Simulation summary

According to PET-MAD-S 1.6 (machine-learned potential), MgHg<sub>3</sub>Zn<sub>2</sub>S<sub>6</sub> in No. 156 has a mean atomic volume of 23 A^3/atom.

According to PBEsol, Cd<sub>2</sub>HgSeTe<sub>2</sub> in No. 119 has a mean atomic volume of 32 A^3/atom.

At the PBEsol level, Cs<sub>2</sub>CuSbF<sub>6</sub> in No. 123 (under 10 GPa pressure) shows a mean atomic volume of 16 A^3/atom.

According to PET-OMat-S (machine-learned potential), In3Al2GaP3As3 in Cm (-3% uniaxial strain along [001]) has a mean atomic volume of 25 A^3/atom.

At the PET-OMAD-S+D3(BJ) (machine-learned potential) level, BaSrTi<sub>2</sub>O<sub>6</sub> in No. 25 (under 9 GPa pressure) shows a mean atomic volume of 11 A^3/atom.

At the PBE level, WFe<sub>2</sub>B<sub>3</sub> in No. 38 shows a mean atomic volume of 9 A^3/atom.

At the PBEsol level, Zr<sub>2</sub>GeO<sub>6</sub> in No. 71 shows a mean atomic volume of 10 A^3/atom.

According to r2SCAN, hcp Ag in No. 194 has a mean atomic volume of 17 A^3/atom. In the lab, Ag (P63/mmc) shows a volume of 17.81 Å³/atom (diffraction).

According to PBE+D3(BJ), WNbS<sub>2</sub>Se<sub>2</sub> in No. 156 (biaxially strained by +1.5% in the (0001) plane) has a mean atomic volume of 20 A^3/atom.

According to PBE, ZrCr2Nb2N5 in Imm2 (remark: not the ground state) has a mean atomic volume of 10 A^3/atom.

According to LDA, Cr3Si-type Ta<sub>3</sub>Si has a mean atomic volume of 16 A^3/atom.

At the PBEsol level, infinite-layer SrCuO2 in P4/mmm shows a mean atomic volume of 13 A^3/atom.

According to PBE, In2AlAs3 in P3m1 (-1.2% uniaxial strain along [11-20]) has a mean atomic volume of 27 A^3/atom.

According to r²SCAN+D3(BJ), zinc-blende AlSb has a mean atomic volume of 29 A^3/atom. Experiment gives AlSb (F-43m) a volume of 28.86 Å³/atom (diffraction).

At the rev-vdW-DF2 level, NaLaTi<sub>2</sub>O<sub>6</sub> in No. 121 (biaxially strained by +2.4% in the (100) plane) shows a mean atomic volume of 12 A^3/atom.

According to SevenNet-l3i5 (machine-learned potential), ZrTiN2 in R-3m has a mean atomic volume of 11 A^3/atom.